When V_W^{0} in Al5W in P-1 (36-atom cell) is calculated with hybrid DFT (HSE06), the mean density of states in a window of roughly ±0.4 eV centred on E_F is 0.233 states/eV per atom.
Measurements on bulk Ca2O7V2 (P-1) find a band gap of 2.67 eV (powder, UV-visible absorption edge). We ran hybrid DFT (HSE06) on Ca2O7V2 (110) in C2/m (5.6 Å film) and found that its calculated minimum vertical band gap is 4.924 eV.
In experiments on GeNi2O4 (Fd-3m), the ordered moment is 2.2 μB (cubic, for Ni, 4.2 K). We ran r2SCANh on spinel GeNi2O4 and found that its calculated largest spacing between adjacent energy levels near the Fermi level is 3.435 eV, its calculated energy gap between occupied and unoccupied states is 3.435 eV and its largest atomic spin magnetic moment is 1.722 Bohr magnetons.
We ran hybrid DFT (HSE06) on V_Co^{0} in CoIrTa4 in P4/mcc (24-atom cell) and found that its mean density of states in a window of roughly ±0.4 eV centred on E_F is 0.704 states/eV per atom.
We ran hybrid DFT (HSE06) on WP2 in C2/m and found that its mean density of states in a window of roughly ±0.4 eV centred on E_F is 0.206 states/eV per atom.
We ran r2SCAN+D3(BJ) on a nanosheet of ordered ReS0.5Te1.5 in P-1 (2 layers) and found that its m_e* is 1.45 m_e.
We ran r2SCAN0 on Ca2GeS4 in Fddd and found that its calculated band gap is 4.14 eV.
We ran DFT-PBEsol on the (110) surface of Hf5MnRh4 in P4/mmm (9.0 Å film) and found that its surface energy is 1.93 J/m2.
When Al_Ti in STi in P-6m2 (1 in 18) is calculated with r2SCAN+SOC, the mean density of states in a window of roughly ±0.4 eV centred on E_F is 0.327 states/eV per atom.
We ran hybrid DFT (HSE06) on a neutral N vacancy (site 2 of 4) in YScN2 in P2/m (24-atom cell, from the pure elements) (remark: doubtful: it includes the strain energy of another functional's geometry) and found that its formation enthalpy is 3.44 eV.
When Sb_In^{0} (site 3 of 5) in GaIn5P4Sb2 in P3m1 (36-atom cell, from the pure elements) is calculated with vdW-DF (remark: doubtful: it includes the strain energy of another functional's geometry), the formation enthalpy is 1.65 eV.
When TiZn6Zr5 (010) in Cmmm (20.7 Å film) is calculated with DFT (LDA), the calculated band gap is 0.00 eV.
We ran SevenNet-l3i5 (machine-learned potential) on Fe_Pt (site 2 of 2) in ordered HfPtSe1.5Te2.5 in P1 (1 in 4) (remark: doubtful: it includes the strain energy of another functional's geometry) and found that its substitution energy is 0.64 eV.
We ran PET-MAD-S 1.6 (machine-learned potential) on Ca_i^{0} in CaLiSb in Pnma (24-atom cell, from the pure elements) and found that its formation enthalpy is 2.26 eV.
We ran DFT (LDA) on the (100) surface of LaInOSe2 in P4/nmm (8.2 Å film) and found that its E_vac − E_VBM is 4.87 eV.
When a neutral Sn vacancy (9-fold site) in SrPdSn3 in I4mm (25-atom cell, from the pure elements) is calculated with optB86b-vdW (remark: doubtful: it includes the strain energy of another functional's geometry), the formation enthalpy is 1.35 eV.